| Crystal | Symmetry | Theory | Cell volume per atom [Å³ per atom] | experiment |
|---|---|---|---|---|
| TiTaSi | Fmmm, no. 69 | r2SCAN | 15.7 | - |
| In5SnSb3Te | P1, no. 1 | r²SCAN+rVV10 | 35.1 | - |
| Bi3InO6 | Cmc2_1, no. 36 | r²SCANh | 15.9 | - |
| SrCdSb2 | P4/nmm | r2SCAN | 30.0 | - |
| MnPtSb | F-43m | r2SCAN | 20.0 | volume = 19.86 Å³/atom (diffraction) |
| hP16-WB3 | P6_3/mmc, no. 194 | r2SCAN | 9.2 | - |
| HfWO4 | I41/amd | r²SCAN+U | 10.5 | - |
| C15b MgCu4Sn | - | r2SCAN | 14.2 | - |
| Sr2ZnSbP | Cmc2_1, no. 36 | r²SCAN+rVV10 | 28.8 | - |
| ScMn2Ga5 | I4/mmm, no. 139 | r2SCAN | 15.5 | - |
| KLuO2 | R-3m, no. 166 | r²SCANh | 15.2 | - |
| beta-HfMo2O8 | C2/c, no. 15 | r²SCAN+rVV10 | 12.7 | - |
| Sc3ZrO | P4/mmm, no. 123 | r²SCAN+rVV10 | 18.7 | - |
| Zr4BN3 | R-3m, no. 166 | r2SCAN | 12.7 | - |
| hexagonal FeInO3 | - | r2SCAN | 11.7 | volume = 11.67 Å³/atom (296 K, diffraction) |
| NdAgO2 | R-3m, no. 166 | r2SCAN | 18.5 | - |